DFT results

Compound	Space group	System	Theory	Remark	Result	measured
CaMnAsBi	I4/mmm	+4.5% biaxial strain in the (001) plane	r2SCAN meta-GGA	-	maximum site-projected spin moment 3.985 Bohr magnetons	-
BaCaMnF6	Aea2	-	PBE+U	-	maximum site-projected spin moment 4.670 Bohr magnetons	-
Bi2FeAlO6	R3	+2% biaxial strain in the (0001) plane	PBE+U	not the ground state	maximum site-projected spin moment 4.339 Bohr magnetons	-
MnVO3	P21/c	-	PBE+U	-	maximum site-projected spin moment 4.590 Bohr magnetons	-
Mn2P2S3Se3	R3	-0.5% (0001) biaxial strain	r2SCAN+rVV10	-	maximum site-projected spin moment 4.369 Bohr magnetons; E_strain 0.459 meV atom⁻¹; average of the two in-plane principal stresses (tension taken as positive) -0.666 GPa	unstrained MnPS1.5Se1.5 (alloy, layered rhombohedral, MnPSe3 type, R-3): ordered moment = 4.37 μB (for Mn, 15 K, neutron magnetic PDF)
perovskite TlMnF3	-	at the lattice parameters of KMnF3	DFT (PBEsol)	-	maximum site-projected spin moment 4.450 Bohr magnetons	unstrained TlMnF3 (cubic perovskite, Pm-3m): ordered moment = 4.9 μB (for Mn, 4.2 K, neutron diffraction)
InSbNi2O6	R3	-	PW91+U	-	maximum site-projected spin moment 1.717 Bohr magnetons	ordered moment = 1.89 μB (for Ni, at 1.7 K, by neutron diffraction, on a powder)
Cs6MnFeO5	Cm	-	PBE+U	-	maximum site-projected spin moment 4.430 Bohr magnetons	-
breathing pyrochlore CuInCr4S8	-	-	DFT (PBEsol)	-	maximum site-projected spin moment 2.951 Bohr magnetons	ordered moment = 2.54 μB (A-site ordered spinel (breathing pyrochlore), for Cr, 2 K, powder neutron diffraction)
tetragonal PbVO3	-	+2.25% biaxial strain in (001), no Poisson relaxation	r2SCAN meta-GGA	-	maximum site-projected spin moment 1.001 Bohr magnetons; E_strain 10.20 meV atom⁻¹; average of the two in-plane principal stresses (tension taken as positive) 5.460 GPa	-
FeGeO3	C2/c	+3% biaxial strain in the (001) plane	DFT (PBE)	-	maximum site-projected spin moment 3.305 Bohr magnetons; E_strain 5.185 meV atom⁻¹; average of the two in-plane principal stresses (tension taken as positive) 1.428 GPa	-
tetragonal perovskite SrRuO3	I4/mcm	-	DFT (PBEsol)	doubtful	maximum site-projected spin moment 1.094 Bohr magnetons	SrRuO3 (Pnma): ordered moment = 1.4 μB (for Ru, neutron powder diffraction)
Rb3PbMn2F9	P4/mmm	-	PBE+U	-	maximum site-projected spin moment 4.680 Bohr magnetons	-
CoNiBr4	-	atomically thin sheet, strained +2.25% along both in-plane axes	WC	-	maximum site-projected spin moment 2.486 Bohr magnetons	-
Ba3NiGe5O14	P321	-	r2SCAN meta-GGA	-	maximum site-projected spin moment 1.700 Bohr magnetons	-
Li7Mn4CoO12	C2	+1% biaxial strain in the (001) plane	PBE0	not the ground state	maximum site-projected spin moment 3.707 Bohr magnetons	-
Cr3Ga2C	P4132	-	DFT (PBE)	-	maximum site-projected spin moment 1.160 Bohr magnetons	-
TiMn2Pd3	P31m	-	DFT (PBE)	-	maximum site-projected spin moment 3.720 Bohr magnetons	-
VBrCl	Cm	at p = 1.5 GPa	PBE0	doubtful: differences from other cells or methods may come from unequal k-meshes, smearings or other settings	maximum site-projected spin moment 2.439 Bohr magnetons	-
NiMnV2O7	C2	-	PW91	-	maximum site-projected spin moment 4.021 Bohr magnetons	-
double perovskite LiLa2RuO6	-	-	PBE+rVV10L	-	maximum site-projected spin moment 1.916 Bohr magnetons	ordered moment = 2.2 μB (powder, for Ru, neutron diffraction)
Mg3FeNi8O16	R3m	-	PBE+U	-	maximum site-projected spin moment 4.240 Bohr magnetons	-
Sr4Cr6WO16	C2	-	PBE+U	-	maximum site-projected spin moment 2.880 Bohr magnetons	-
KTl2CrO3	Pnma	-	PBE+U	-	maximum site-projected spin moment 2.910 Bohr magnetons	-
Sr2FeO3Cl	P4/nmm	+3% uniaxial strain along [110]	DFT (PBEsol)	-	maximum site-projected spin moment 3.514 Bohr magnetons; E_strain 6.316 meV atom⁻¹; uniaxial stress (tension positive) 4.619 GPa	unstrained Sr2FeO3Cl (P4/nmm): ordered moment = 3.929 μB (for Fe, 4 K, neutron powder diffraction)
Ba6Y2Co4O15	C2	-	PBE+U	-	maximum site-projected spin moment 2.970 Bohr magnetons	-
Ca3Fe6NiB2	R-3m	-	DFT (PBE)	-	maximum site-projected spin moment 2.070 Bohr magnetons	-
Cr3BC2	P63mc	-	DFT (PBE)	-	maximum site-projected spin moment 0.000 Bohr magnetons	-
YMn6Co6	C2/m	-	DFT (PBE)	-	maximum site-projected spin moment 2.780 Bohr magnetons	-
MnSe	Fm-3m	-	HSE06 hybrid DFT	-	maximum site-projected spin moment 4.397 Bohr magnetons	-
Ba2FeNbO6	P4/mmm	P4/mmm order with 67% unlike pairs	HSE06 hybrid DFT	-	maximum site-projected spin moment 4.234 Bohr magnetons	-
AgCrO2	C2/m	-	r2SCAN meta-GGA	-	maximum site-projected spin moment 2.666 Bohr magnetons	-